Computed values

Within PBEsol, HfZrTi6N8 in Fmmm is found to have a density of states N(E) averaged over approximately E_F ± 0.4 eV of 0.392 states/eV per atom and a mixing energy relative to HfTi3N4 and ZrTi3N4 in the Pmmm structure of -0.167 meV/atom.

Cl substituting for O (next to 2 Cu) in Ca2CuO3 in Immm (1 in 15) was studied in HSE12s (remark: doubtful: the cell isn't fully relaxed), where its density of states N(E) averaged over approximately E_F ± 0.4 eV equals 0.009 states/eV per atom.

A Cu dopant on a Ni site (CuNi) in cubic NiAl7 in #225 (on 1 of 4 sublattice sites) was studied in rVV10, where its density of states N(E) averaged over approximately E_F ± 0.4 eV equals 0.424 states/eV per atom.

A Mo dopant on a Ta site (MoTa) in tetragonal TaPt6Ga in #123 (on 1 of 4 sublattice sites) was studied in optB88-vdW, where its density of states N(E) averaged over approximately E_F ± 0.4 eV equals 0.484 states/eV per atom, its DOS spin polarization near E_F equals 11.56 %, its total spin moment m_s of the cell equals 1.256 μB and its maximum local spin moment equals 0.841 μB.

Within vdW-DF3-opt2, bcc Ta is found to have a density of states N(E) averaged over approximately E_F ± 0.4 eV of 1.365 states/eV per atom, a polycrystalline shear modulus in the Voigt-Reuss-Hill approximation of 60.81 GPa, an isotropic Young's modulus in the Voigt–Reuss–Hill (VRH) scheme of 165.6 GPa, a second-order elastic constant C11 of 268.6 GPa, a second-order elastic constant C12 of 165.2 GPa and a second-order elastic constant C44 of 67.73 GPa. Experiment gives it a shear modulus of 69 GPa (bcc (A2)), a Young's modulus of 185 GPa (bcc, 293 K), a C11 of 267 GPa (bcc), a C12 of 161 GPa (bcc) and a C44 of 82.5 GPa (at 25 °C, by ultrasonic pulse superposition, on a single crystal).

Within PBEsol, a neutral Ir vacancy (site 2 of 2) in Ir in C2/m (27-atom cell) is found to have a density of states N(E) averaged over approximately E_F ± 0.4 eV of 1.064 states/eV per atom.

tetragonal WMo6 in #139 was studied in r2SCAN+D3(BJ)+SOC, where its density of states N(E) averaged over approximately E_F ± 0.4 eV equals 0.577 states/eV per atom.

A neutral Ti vacancy (VTi) in tetragonal TiCrAl6 in #123 (32-site supercell) was studied in r2SCAN, where its density of states N(E) averaged over approximately E_F ± 0.4 eV equals 0.402 states/eV per atom, its DOS spin polarization near E_F equals -13.19 %, its total spin moment m_s of the cell equals 9.762 μB and its maximum local spin moment equals 2.862 μB.